Formula; Space group; Functional; Result; experimental value
AlCH; P4/nmm; rev-vdW-DF2; ΔEf 0.0 eV/atom; -
sodium barium phosphide Na4BaP2; R-3m; r²SCAN+rVV10; "computed Kane energy EP of the lowest direct interband transition 6.91 eV; computed absorption onset relative to the band gap 0.06 eV"; -
lutetium zirconium oxide Lu2Zr3O9; P-1; r²SCAN; static dielectric constant 21; -
Sr3Ga3Si2AsO14; P321; GGA-PBEsol; ΔEf -2.5 eV/atom; -
NaYS4; P4/nbm; r²SCAN; total magnetic moment per atom 0.0 Bohr magnetons per atom; -
CaMn2As2; I4/mmm; r²SCAN; total magnetic moment per atom 0.0 Bohr magnetons per atom; -
Pd7Te4; P-43m; r²SCAN; total magnetic moment per atom 0.0 Bohr magnetons per atom; -
actinium scandium oxide AcScO3; R-3c; r²SCAN, of the electrons alone, at long wavelengths; "index of refraction (n) 2.131; birefringence δ 0.052"; -
HoMgIn intermetallic; P-62m; r²SCAN; "density 6.76 g/cm3; decomposition energy ΔEd (compound minus competing phases) -98 meV per atom; N(EF) 0.13 per eV per atom"; -
Pd3Ga intermetallic; I4/mcm; r²SCAN; "density 10.95 g/cm3; decomposition energy ΔEd (compound minus competing phases) 15 meV per atom; cohesive energy per atom 4.28 eV/atom; N(EF) 0.50 per eV per atom"; -
copper vanadium oxide CuVO3; Fmmm; r²SCAN+rVV10; static dielectric constant 10; -
YMgAu2 intermetallic; Fm-3m; r²SCAN, for the best-conducting or the mean polarisation; first plasmon energy Ep (best-conducting or mean polarisation) 11.86 eV; -
cadmium hafnium fluoride CdHfF6; Fm-3m; r²SCAN; cell volume per atom 19 Å^3/atom; -
zinc orthovanadate; P4332; a learned potential, Reuss's bound at 300 K, on a structure that the potential relaxed and DFT didn't; bulk modulus in the Reuss approximation at 300 K computed with a machine-learned force field 118.5 GPa; Zn3V2O8 (Cmce): bulk modulus = 115 GPa (powder, high-pressure XRD to 15 GPa)
Li3TmZn5; P-3m1; r²SCAN, at 300 K with vibrations; vibrationally corrected r²SCAN volume at 300 K 16.23 Å^3/atom; -
zirconium technetium beryllium silicide Zr3Tc3BeSi2; P-62m; r²SCAN; computed VBM–CBM gap 0.0 eV; -